Computed values

Within DFT (PBEsol), tetragonal Cu2GaPSe4 (I-42m) (remark: without LO-TO splitting) is found to have a highest-frequency Γ mode without LO–TO splitting of 239 cm⁻¹.
brookite TiO2 (ε_[001] = -1.6%, uniaxial) was studied in DFT (PBEsol) (remark: without LO-TO splitting), where its highest-frequency Γ mode without LO–TO splitting equals 855 cm⁻¹. Measurements on unstrained TiO2 (rutile, P42/mnm) find a highest zone-centre phonon of 826 cm⁻¹ (single crystal, B2g mode).
Within MACE-MPA-0+D3(BJ) (machine-learned potential), orthorhombic BaS2 (Immm) (+3.6% equibiaxial strain in (010)) (remark: without LO-TO splitting) is found to have a highest-frequency Γ mode without LO–TO splitting of 460 cm⁻¹. In experiments on BaS2 (C2/c), the highest zone-centre phonon is 474 cm⁻¹ (nanostructure, Raman).
L10 ZnPt (P4/mmm) was studied in DFT (PBEsol) (remark: without LO-TO splitting), where its highest-frequency Γ mode without LO–TO splitting equals 206 cm⁻¹.
Within DFT (PBEsol), CuPb2As3 (Cc) (+3% biaxial strain in the (010) plane, other dimensions held) (remark: without LO-TO splitting) is found to have a highest-frequency Γ mode without LO–TO splitting of 216 cm⁻¹.
Within PET-MAD-S 1.6 (machine-learned potential), hexagonal Sc2N (P6_3mc) (+3.6% equibiaxial strain in (11-20), other strain components zero) (remark: without LO-TO splitting) is found to have a highest-frequency Γ mode without LO–TO splitting of 430 cm⁻¹.
Within PET-OMat-S (machine-learned potential), monoclinic NiAl7 (C2/m) (remark: without LO-TO splitting) is found to have a highest-frequency Γ mode without LO–TO splitting of 385 cm⁻¹.
Within DFT (PBEsol), tetragonal CuZnHgBSe4 (I-4) (fixed CuZnHgBS4 cell) (remark: without LO-TO splitting) is found to have a highest-frequency Γ mode without LO–TO splitting of 719 cm⁻¹.